formula  space group  case  functional  remark  result  expt.
ordered In0.25Ga0.75Sb  P-4m2, #115  -  GGA-PBEsol  without LO-TO splitting  maximum zone-center phonon frequency (no LO-TO splitting) 215 cm⁻¹  -
CsBa2PI2  P-6m2, #187  +3.38% shear deformation between [0001] and [11-20]  PBE+D3  -  lowest zone-center optical phonon frequency (negative if imaginary) 30.40 cm⁻¹  -
LiAuSb  P4/nmm  -  GGA-PBEsol  -  mean atomic volume 22.0 Å^3/atom  -
Li3LaBi2  P-3m1  +2% biaxial strain in the (0001) plane, other dimensions held  r2SCAN+D3(BJ)-ATM  -  E_strained − E_unstrained 5.970 meV/atom; mean in-plane stress (negative in compression) 1.903 GPa  -
ordered Zr0.5Ti0.5O2  F-43m, #216  -  AM05  -  formation energy from the elements -3.07 eV per atom  ZrTiO4 (orthorhombic alpha-PbO2 type, disordered, Pbcn): formation enthalpy -2015 kJ/mol (powder, 298 K, oxide-melt solution calorimetry with tabulated oxide enthalpies)
GaInAsN  P3m1, #156  -  DFT-LDA  -  formation energy from the elements 0.09 eV per atom  -
Sb2RuCoO6  P4mm  at 2 GPa  rev-vdW-DF2  -  net spin moment 0.23 Bohr magnetons per atom  -
ordered Cd0.25Zn0.75O  Cm, #8  -  GGA-PBEsol  doubtful: the gap is so narrow that the bands may be inverted  harmonic mean of the directional hole effective masses 0.199 m_e  -
SnHfO2S  P4/mmm, #123  at a pressure of 2 GPa  r2SCAN meta-GGA  -  lattice parameter a 4.054 Å; lattice parameter c 5.119 Å; theoretical density 7.130 g/cm³; nearest-neighbor distance averaged over all atoms 2.301 Å; shortest S nearest-neighbour distance 2.560 Å; largest S–ligand distance in the first coordination shell 2.867 Å  -
TiSiO4  C2221  on the lattice of GeSiO4  GGA-PBE  doubtful  harmonic mean of the directional hole effective masses 2.900 m_e  -
Hf2Nb2Mo2C5  Cm  -1.6% biaxial strain in the (001) plane  PET-MAD-S 1.6 (machine-learned potential)  -  E_strained − E_unstrained 8.282 meV/atom; mean in-plane stress (negative in compression) -6.836 GPa  -
CdZnSi2O6  R3  -  GGA-PBEsol  -  calculated Eg^dir 3.138 eV  -
Ti2NbMoS8  C2/m  -1% biaxial strain in the (100) plane  CHGNet 0.3.0 (machine-learned potential)  -  E_strained − E_unstrained 0.868 meV/atom; mean in-plane stress (negative in compression) -0.761 GPa  -
K4AgAuBi2  C2/m  +1% biaxial strain in the (100) plane  r2SCAN meta-GGA  doubtful  conduction-band effective mass 0.28 m_e  -
kesterite-type copper nickel tin sulfide  -  (001)-plane biaxial strain: -0.75%  GGA-PBEsol  -  mean atomic volume 18.3 Å^3/atom  -
ZnBiS  Pnma, #62  -  PET-OMat-S (machine-learned potential)  -  incompressibility 24 GPa  -
Ti2CS2  I4/mmm, #139  -  r2SCAN+D3(BJ)  -  lattice parameter a 4.048 Å; theoretical density 3.270 g/cm³; nearest-neighbor distance averaged over all atoms 2.229 Å  -
rock-salt zirconium carbide  -  at a pressure of 5 GPa  GGA-PBE  -  mean atomic volume 12.7 Å^3/atom  ZrC (Fm-3m) at ambient pressure: volume 12.98 Å³/atom (298 K, diffraction)
Hg3S2Se  Cm  -  Stillinger-Weber (force field)  -  Hill shear modulus 22.19 GPa; Young's modulus E in the Hill approximation 59.51 GPa; Poisson's ratio from the Hill-averaged bulk and shear moduli 0.341; longitudinal sound speed in the polycrystalline material 3.409 km s⁻¹; transverse sound velocity vt of the polycrystalline aggregate 1.676 km s⁻¹; θD^el 188.9 K  -
SnSe (tin monoselenide)  Fm-3m, #225  with the lattice vectors of GeSe  PET-MAD-S 1.6 (machine-learned potential)  -  Hill shear modulus 25.97 GPa; Young's modulus E in the Hill approximation 72.33 GPa; C11 267.7 GPa; C12 34.86 GPa; C44 2.39 GPa; Poisson's ratio from the Hill-averaged bulk and shear moduli 0.393  unstrained SnSe (α, Pnma): shear modulus 16 GPa, Young's modulus 39 GPa, Poisson's ratio 0.22
ordered InP0.5As0.5  P3m1, #156  -  WC  -  mean atomic volume 27.1 Å^3/atom  -
Cd2HgSeTe2  I-4m2, #119  -  GGA-PBEsol  -  Hill shear modulus 14.35 GPa; Young's modulus E in the Hill approximation 38.91 GPa; C11 69.09 GPa; C12 27.91 GPa; C13 39.01 GPa; C33 54.11 GPa  -
ordered Ga0.25Al0.75As  Amm2, #38  +3% [100] uniaxial strain  r2SCAN+D3(BJ)-ATM  -  calculated bandgap 1.34 eV  unstrained Ga0.25Al0.75As (alloy, F-43m): band gap 2.0 eV (300 K, indirect, Schottky barrier photoresponse)
Sr2MnAlF9  P21, #4  -  PBE+U  -  lattice parameter a 5.927 Å; unit-cell parameter b 7.473 Å; lattice parameter c 8.491 Å; ∠(a, c) of the conventional cell 94.40 degrees  -